Computed values

We ran PET-OMAD-S (machine-learned potential) on tungsten gallium carbide (W2GaC) in R3m, no. 160 and found that its bulk modulus is 196 GPa.
We ran DFT-HSE06 on calcium ruthenium cobalt oxide (CaRuCoO6) in P-31m, no. 162 (on the lattice of SrRuCoO6) and found that its maximum local spin moment is 1.276 μ_B.
When Pb4 Se5 Sn2 Te1 in P3m1, no. 156 (at 6 GPa) is calculated with DFT-PBEsol, the a-axis length is 4.179 Å, the cell parameter along the c axis is 20.55 Å, the mass per unit volume is 8.489 g/cm³, the mean nearest-neighbor separation is 2.936 Å, the distance from lead to the closest atom in its first coordination shell is 2.954 Å and the distance from Pb to its farthest first-shell neighbor is 3.095 Å.
When RuSi in Pmmn is calculated with vdW-DF-cx, the electronic density of states near the Fermi level (within about 0.2 eV) is 0.493 states/eV per atom and the average band velocity magnitude at EF is 3.771 10⁵ m/s.
We ran DFT (LDA) on hafnium titanium platinum selenide (HfTi2PtSe8) in P2/m, no. 10 (+2.4% shear strain between [100] and [010]) and found that its electronic density of states near the Fermi level (within about 0.4 eV) is 0.365 states/eV per atom.
When Ca4CuO5 in I4/m (on the lattice of Ca4AgO5) is calculated with PBEsol+DMFT, the largest long-lived d-shell local moment in the paramagnetic state is 0.946 μ_B and the highest instantaneous on-site magnetic moment of the d electrons is 0.975 μ_B.
We ran HSE06+BSE on SrCaZn2Cl8 in I-4 and found that its EB of the lowest-lying direct exciton is 0.665 eV, its optical gap (lowest bright exciton) is 5.298 eV, its lowest photon energy hν with α ≥ 10 μm⁻¹ is 5.138 eV, its reflectance at 589 nm is 9.704 % and its n at 589 nm is 1.905.
When FeCoNi intermetallic in Pnma, no. 62 is calculated with DFT-HSE06, the net spin moment is 2.0 Bohr magnetons per atom. As measured, Fe0.3333Co0.3333Ni0.3333 (alloy, Fm-3m) has a saturation moment per atom of 1.7 μB (5 K, SQUID magnetometry).
We ran HISS on iron palladium platinum boride (Fe4PdPtB4) in P4/m, no. 83 (spins alternating (001) planes) and found that its electronic density of states near the Fermi level (within about 0.4 eV) is 0.290 states/eV per atom and its maximum local spin moment is 3.069 μ_B.
We ran DFT-r2SCAN on ordered Ga2Te0.5Se2.5 in C2, no. 5 and found that its ΔEf is -0.4 eV/atom.
We ran SOGGA on Ta2MoRu8Ni intermetallic in P3m1, no. 156 (remark: doubtful: it includes the strain energy of another functional's geometry) and found that its ΔEf is 0.1 eV/atom.
We ran rVV10 on C30H12S4 in P-1, no. 2 and found that its lowest zone-center optical phonon frequency (negative if imaginary) is 21.08 cm^-1.
When Pb2ZrO2Se2 in I4/mmm (+2% uniaxial strain along [110]) is calculated with DFT-r2SCAN, the computed band gap is 1.5 eV.
When Mo1 S2 Te2 Ti1 in P-6m2, no. 187 (+1.5% biaxial strain in the (0001) plane) is calculated with rev-vdW-DF2, the a-axis length is 3.487 Å, the cell parameter along the c axis is 12.57 Å, the mass per unit volume is 5.808 g/cm³, the mean nearest-neighbor separation is 2.605 Å, the distance from titanium to the closest atom in its first coordination shell is 2.487 Å and the distance from Ti to its farthest first-shell neighbor is 2.487 Å.
When B1 Ga3 In1 P5 in R3m, no. 160 is calculated with MACE-MPA-0 (machine-learned potential), the ΔEf is -0.2 eV/atom.
When BaSrNH in Cm (+2% biaxial strain in the (010) plane) is calculated with DFT-r2SCAN, the average volume per atom is 22 Å³ per atom.
We ran DFT-r2SCAN on Al1 As7 B6 in R3, no. 146 and found that its a-axis length is 9.199 Å, its cell parameter along the c axis is 8.536 Å, its mass per unit volume is 4.908 g/cm³ and its mean nearest-neighbor separation is 2.097 Å.
When BaSn5 intermetallic in P6/mmm, no. 191 is calculated with rev-vdW-DF2, the lowest zone-center optical phonon frequency (negative if imaginary) is 30.95 cm^-1.
When Co3PtCu4 intermetallic in P2/m, no. 10 (+0.8% biaxial strain in the (001) plane) is calculated with DFT-PBEsol, the electronic density of states near the Fermi level (within about 0.2 eV) is 0.980 states/eV per atom, the spin polarization P close to the Fermi level is -62.97 %, the maximum local spin moment is 1.715 μ_B, the E_strained − E_unstrained is 0.749 meV/atom and the ⟨σ∥⟩ (tension positive) is 1.341 GPa.
We ran DFT-PBEsol on Pt5Ni3 intermetallic in P4/mmm, no. 123 (spins alternating (110) planes) and found that its mass per unit volume is 17.96 g/cm³ and its mean nearest-neighbor separation is 2.585 Å.
When silver gold cadmium oxide (Ag3AuCd2O8) in P-1, no. 2 (-2.4% biaxial strain in the (010) plane) is calculated with DFT-HSE06, the computed Eg^dir is 2.092 eV.
When Cd2 O4 Si1 in I4/mmm, no. 139 (on the lattice of Ca2SiO4) is calculated with DFT-r2SCAN, the elastic constant C33 is 297.6 GPa, the elastic constant C44 is 79.44 GPa, the ν (Hill average) is 0.322, the aggregate compressional wave velocity VP is 6.457 km s⁻¹, the speed of sound (shear waves, polycrystal) is 3.310 km s⁻¹ and the Debye temperature from elastic constants is 501.9 K.
We ran DFT-HSE06 on cesium beryllium phosphide (CsBe4P3) in P4/mmm, no. 123 and found that its computed band gap is 1.5 eV.
When VMoSiGe3 in Cm is calculated with DFT-PBEsol, the average volume per atom is 14 Å³ per atom.